Calculated properties

| Compound | Space group | Case | measured | Functional | Remark | Result |
|---|---|---|---|---|---|---|
| C4H5Br3O3 | P-1 | at 6 GPa | - | r2SCAN+D3(BJ) | - | electron effective mass m* 1.11 mₑ |
| Mn₃Si | Pm3̄n | constrained to the Mo₃Si lattice | unstrained Mn3Si (Fm-3m): band gap = 0 eV (metallic, no gap) | HSE06 | - | computed bandgap energy 0.0 eV |
| K₃AsS₄ | I4̄2m | - | - | evGW@r2SCAN | - | computed bandgap energy 5.4 eV |
| CdSr2PtO5 | Immm | - | - | vdW-DF2 | - | formation energy -1.8 eV/atom |
| Sr₂CdSb₂ | Cmc2₁ | - | - | PBEsol | - | Voigt–Reuss–Hill shear modulus 19.39 GPa; VRH Young's modulus 48.81 GPa; Hill-averaged Poisson ratio 0.259; longitudinal wave velocity of the polycrystalline aggregate 3.321 km/s; polycrystalline transverse sound velocity 1.895 km/s |
| InSe | C2/m | -1% biaxial strain in the (100) plane | - | HSE06+D3 | - | largest Se–ligand distance in the first coordination shell 2.675 Å; strain along the (100) plane normal 0.174 % |
| HfSn₃S₇Te | P3m1 | - | - | TPSS | - | DOS within ~0.4 eV of E_F 0.183 states/eV per atom |
| Ba₄SSe₃ | R3̄m | - | - | PBEsol | - | θ_D^el 221.7 K |
| Sc₃Ti₃P₂As₃Sb | Cm | constrained to the Y₃Sc₃P₂As₃Sb lattice | - | HSE06 | - | DOS within ~0.4 eV of E_F 0.386 states/eV per atom |
| Sc₅AlGaN₇ | R3m | - | - | r²SCAN | - | density ρ 4.642 g cm⁻³; avg. NN distance r_NN 2.194 Å; length of lattice vector a 3.123 Å; lattice parameter c 53.32 Å; avg. NN distance at the Al site (6 neighbors) 2.124 Å |
| Li2PdBr6 | R-3 | - | - | r2SCAN+D3(BJ) | - | formation energy -1.2 eV/atom |
| CdSiO₃ | Pnma | - | CdSiO3 (P21/c): band gap = 5.1 eV (powder, 10 K, synchrotron UV-VUV luminescence excitation edge) | optPBE-vdW | - | computed bandgap energy 2.7 eV |
| V2Ni12Si7 | P-3 | - | - | HSEsol | - | net magnetic moment μ 0.3 Bohr magnetons per atom |
| NiCoAl₂ | P4/mmm | - | - | HLE17 | - | DOS within ~0.2 eV of E_F 0.310 states/eV per atom; mean Fermi velocity ⟨v_F⟩ 6.751 10⁵ m/s; near-E_F spin polarization -1.50 %; maximum spin magnetic moment on a single atom 0.955 μB |
| Li₂TlGaSe₄ | I4̄2m | - | - | PET-MAD-S 1.6 (machine-learned potential) | - | Voigt–Reuss–Hill shear modulus 17.87 GPa; VRH Young's modulus 46.19 GPa; elastic stiffness c11 55.52 GPa; elastic stiffness c12 36.04 GPa; elastic stiffness c13 26.52 GPa; elastic stiffness c33 48.09 GPa |
| CdHg₃Pb₂Si₂P₈ | C2 | - | - | vdW-DF-cx | - | computed bandgap energy 0.0 eV |
| C₁₄H₁₂N₂O₄ | P1̄ | - | - | GLLB-SC | doubtful | electron effective mass m* 4.32 mₑ |
| Pb₃Mg₃S₂Se₄ | Cm | - | - | SevenNet-l3i5 (machine-learned potential) | - | cell volume per atom 31 Å3/atom |
| LiCd₂GaSe₃S | Cc | - | - | HSE06 | - | total energy with respect to the Cm configuration with 67% unlike-atom pairs 40.56 meV atom⁻¹ |
| Lu₂Ge₂O₅ | P3̄m1 | constrained to the Sc₂Ge₂O₅ lattice | - | r2SCAN+rVV10 | doubtful | electron effective mass m* 0.59 mₑ |
| NaIn₃Sb₂Te₂ | P4̄m2 | - | - | HSE06 | - | computed bandgap energy 0.9 eV |
| V₃Al | Cmcm | - | - | PBEsol | - | cell volume per atom 13 Å3/atom |
| SrRuFeP2 | I-4m2 | - | - | r²SCAN | - | cell volume per atom 17 Å3/atom |
| FeCo₃Al₂ | P4/mmm | +0.5% uniaxial strain parallel to [001] | - | r²SCAN | - | DOS within ~0.2 eV of E_F 0.258 states/eV per atom; maximum spin magnetic moment on a single atom 3.124 μB |
| Mg₂V₂O₇ | P1̄ | +0.5% uniaxial strain parallel to [010] | - | HISS | doubtful: the cell isn't fully relaxed | electron effective mass m* 4.64 mₑ |
| MnIr₂Sn | Fm3̄m | - | - | MS-PBEl | - | cell volume per atom 15 Å3/atom |
| Cu₂CdSiSe₃Te | Cm | - | - | PBEsol | - | electron effective mass m* 0.05 mₑ |
| C6H6In2F2O4 | P-1 | at 0.5 GPa | - | rVV10 | - | computed minimum direct energy gap 3.221 eV |
| In₅GaN₅As | Cm | (001) plane strained biaxially by +1% | - | GFN1-xTB (tight binding) | - | cell volume per atom 18 Å3/atom |
| Nb₂GeAs₃ | P4̄m2 | - | - | PBEsol | without LO-TO splitting | highest optical phonon frequency at Γ 286 cm-1 |
| In4HgSe3 | P2/c | - | - | PET-MAD-S 1.6 (machine-learned potential) | without LO-TO splitting | highest optical phonon frequency at Γ 131 cm-1 |
| CsAgAu₂Se₂ | C2/m | C2/m ordering, 33% unlike pairs | - | r²SCAN | - | density ρ 6.841 g cm⁻³; avg. NN distance r_NN 2.676 Å; length of lattice vector a 15.68 Å; lattice constant b 6.104 Å; lattice parameter c 10.95 Å; angle between the a and c axes of the conventional cell 132.7 degrees |